DFT results

[r²SCAN] stishovite (SiO₂) (P4₂/mnm): cell parameter a = 4.185 Å, cell parameter along the c axis = 2.669 Å, theoretical density = 4.269 g/cm^3, avg. NN distance r_NN = 1.760 Å [lab value: a = 4.179, c = 2.665 Å (powder), density = 4.28 g/cm³ (stishovite, calculated from X-ray cell)]
[PBE] NbFeLiO₄ (Imma), antiferromagnetic order between adjacent (110) planes: cell volume per atom = 12 Å3/atom
[WC] KNaPbN2 (P-4m2), +0.75% uniaxial strain along [110] (remark: doubtful): electronic DOS in a window of about ±0.2 eV centered on the Fermi energy = 0.171 states/eV per atom
[LDA] ε-InSe, (0001) plane strained biaxially by +3%: cell volume per atom = 29 Å3/atom
[LDA] Al₄AsPSb₂ (Fmm2): harmonic mean of the directional hole effective masses = 0.353 m0
[PBE] Ti6AlSb (P-6m2), at 7.5 GPa: electronic DOS in a window of about ±0.2 eV centered on the Fermi energy = 1.004 states/eV per atom
[PBEsol] ZnPt₃O₆ (Cmmm), uniaxial ε_[100] = +1.5%, ε_⊥ = 0: calculated bandgap energy = 0.3 eV
[PBEsol] PbSiCSn (Pmm2): ΔE_f = 0.4 eV/atom
[r2SCAN+rVV10] NbFeSr₂O₆ (P4/mmm): electronic DOS in a window of about ±0.2 eV centered on the Fermi energy = 0.138 states/eV per atom, spin polarisation near the Fermi level = -47.74 %, maximum site-projected spin moment = 4.015 Bohr magnetons
[MACE-MPA-0 (machine-learned potential)] NdFeNi4 (P-6m2), -3.6% uniaxial strain along [0001]: cell volume per atom = 14 Å3/atom
[r2SCAN+rVV10] ordered Mo₀.₇₅W₀.₂₅Te₂ (Imm2) (remark: doubtful): average electron effective mass = 0.50 m0
[SevenNet-l3i5 (machine-learned potential)] TiMoN2 (P3m1): incompressibility = 235 GPa
[PBE] AuAgK₄P₂ (Cm): average electron effective mass = 0.29 m0
[PET-MAD-S 1.6 (machine-learned potential)] GaInBN3 (P3m1): ΔE_f = -0.2 eV/atom
[PBEsol] GaInSc₂O₆ (R3): cell parameter a = 5.272 Å, cell parameter along the c axis = 14.18 Å, theoretical density = 5.405 g/cm^3, avg. NN distance r_NN = 2.017 Å, min. In–1NN distance = 2.127 Å, longest In–neighbour distance in the first coordination sphere = 2.271 Å
[PBE] VSe₂, ultrathin sheet, uniaxial strain of -3% parallel to the shortest primitive vector: electronic DOS in a window of about ±0.2 eV centered on the Fermi energy = 0.499 states/eV per atom, spin polarisation near the Fermi level = -12.76 %, maximum site-projected spin moment = 0.654 Bohr magnetons, E(ε) − E(0) = 6.853 meV/atom, uniaxial stress (tension positive) = -2.116 N/m
[PET-OMat-S (machine-learned potential)] AlBi2FeO6 (R3): cell volume per atom = 12 Å3/atom
[PBE0] MnZnSe2 (P3m1), -2.4% biaxial strain in the (11-20) plane: maximum site-projected spin moment = 4.482 Bohr magnetons
[BLYP] PdPtSi (F4̄3m), (001) plane strained biaxially by +1.5%: electronic DOS in a window of about ±0.2 eV centered on the Fermi energy = 0.434 states/eV per atom, mean carrier speed at the Fermi energy = 7.244 10⁵ m/s, average in-plane normal stress (+ tensile, − compressive) = 1.666 GPa
[PBE] NdMnB4 (Pbam): cell parameter a = 6.017 Å, b = 11.65 Å, cell parameter along the c axis = 3.504 Å
[WC] Ru₃PbO₈ (C2/m), -3% axial strain in the [001] direction: electronic DOS in a window of about ±0.4 eV centered on the Fermi energy = 0.584 states/eV per atom
[r2SCAN0] TiLa₂O₅ (Pnma), (010) plane strained biaxially by -2%: calculated bandgap energy = 6.3 eV
[PET-OMAD-S (machine-learned potential)] BaAu5 (P6/mmm), +4.5% uniaxial strain along [1-100], other dimensions held: E(ε) − E(0) = 15.22 meV/atom, uniaxial stress (tension positive) = 4.708 GPa
[PBE] NiCo₂Si₆ (Fmmm): cell volume per atom = 13 Å3/atom